Simulation summary

* BaAg2VS4 (I222): BEEF-vdW calculated band gap 0.00 eV
* ordered MgSiP0.5As1.5 (C2): PBEsol volume 22.6 Å³/atom
* SnCd4S2Te3 (R3m): r2SCAN hole mass (harmonic mean over directions) 0.329 m_e
* InGa3Te2S2 (P3m1), at 6 GPa: rVV10 (remark: without LO-TO splitting) highest zone-center phonon 314 cm-1
* ordered Cd0.4Hg0.6Te (I-4m2): SevenNet-l3i5 (machine-learned potential) elastic constant C44 17.45 GPa, Poisson's ratio (Hill average) 0.342, longitudinal speed of sound in a polycrystal 2.748 km/s, transverse speed of sound in a polycrystal 1.346 km/s, elastic Debye temperature 135.3 K
* Cr3W5 (Im-3m): r2SCAN volume 14.3 Å³/atom
* Zr2Ir (I4/mmm): PET-MAD-S 1.6 (machine-learned potential) lowest optical phonon at the zone centre (negative if imaginary) 121.3 cm⁻¹
* La3InS (Pm-3m): r2SCAN density 5.594 g/cm³, mean distance to the nearest neighbour 2.983 Å, lattice constant a 5.510 Å, mean distance from the In site to its 12 nearest neighbours 3.896 Å
* α-arsenic telluride, (001)-plane biaxial strain: -1%: r2SCAN+D3(BJ) energy relative to the unstrained cell 1.142 meV/atom, mean in-plane stress, positive in tension -0.646 GPa
* Sc3AgZn3Si2 (P-62m): r2SCAN+SOC density of states within about 0.2 eV of the Fermi level 0.236 states/eV per atom
* La4Pt2Cu5Ag (Fmm2): r2SCAN density of states within about 0.4 eV of the Fermi level 0.616 states/eV per atom, highest zone-centre vibration of the computed cell 197.2 cm⁻¹
* ordered Cd0.25Zn0.75Se0.75Te0.25 (R3m): PET-OMAD-S (machine-learned potential) formation energy -0.56 eV/atom
* GeSiO4 (Cmmm), at 6 GPa: PET-OMat-S (machine-learned potential) volume 8.7 Å³/atom
* SrPb2Bi (P4/mmm): PBEsol formation energy -0.44 eV/atom
* TaRhNi4 (F-43m): r2SCAN (remark: without LO-TO splitting) highest zone-center phonon 433 cm-1
* FeAu2Cu (P4/mmm): HSE06 (remark: without LO-TO splitting) highest zone-center phonon 202 cm-1
* L12 TiCo3 (Pm-3m), (110) biaxial strain, ε∥ = +2.4%, ε⊥ = 0: BLYP+SOC calculated band gap 0.00 eV
* Na2TaBiO6 (R3), (0001)-plane biaxial strain: +1.6%: rev-vdW-DF2 volume 12.9 Å³/atom
* YAgGe2S4 (P2/m): HSE06 volume 20.7 Å³/atom
* ScNbO4 (scandium niobate) (Cmc2_1): r2SCAN formation energy -3.23 eV/atom
* Cu3Au-type TiIr3, (001)-plane biaxial strain: -1%: HSE06 volume 13.9 Å³/atom [lab value: unstrained TiIr3 (Pm-3m): volume = 14.36 Å³/atom (diffraction)]
* ZnAlBSe4 (I-4): PBEsol volume 21.5 Å³/atom
* BaCoIrCu (Cm): r2SCAN mean distance from Co to its 6 nearest neighbours 2.470 Å
* YGaAl2 (P4/mmm): r2SCAN density of states within about 0.2 eV of the Fermi level 0.364 states/eV per atom, Drude plasma energy (mean over directions) 6.306 eV, Drude plasma energy (in the basal plane) 6.252 eV, Drude plasma energy (along c) 6.412 eV, resistivity times mean free path, ρλ (mean over directions) 12.06 10⁻¹⁶ Ω m², resistivity times mean free path, ρλ (in the basal plane) 12.40 10⁻¹⁶ Ω m²
* CuInSiS4 (I-4), keeping the CuInSiSe4 lattice: HSE06 calculated band gap 2.27 eV
* CaNi4SiP2 (P4/mmm): PET-OMat-S (machine-learned potential) elastic constant C44 80.33 GPa, Poisson's ratio (Hill average) 0.287, longitudinal speed of sound in a polycrystal 6.222 km/s, transverse speed of sound in a polycrystal 3.398 km/s, elastic Debye temperature 473.0 K
* Ba4GeP (P4/mmm): mBEEF volume 40.4 Å³/atom
* In3As2 (P-3m1): r2SCAN+SOC volume 26.6 Å³/atom
* HgSnBiAs (I2_12_12_1): rSCAN density of states within about 0.4 eV of the Fermi level 0.184 states/eV per atom
* KNaPbHgCl6 (R3): HSE06 formation energy -1.35 eV/atom
* MgO (magnesium oxide) (P3m1): PBEsol lowest optical phonon at the zone centre (negative if imaginary) 84.03 cm⁻¹
* LiCo2Ge (Fm-3m): PET-OMAD-S (machine-learned potential) volume 10.5 Å³/atom [lab value: volume = 11.41 Å³/atom (diffraction)]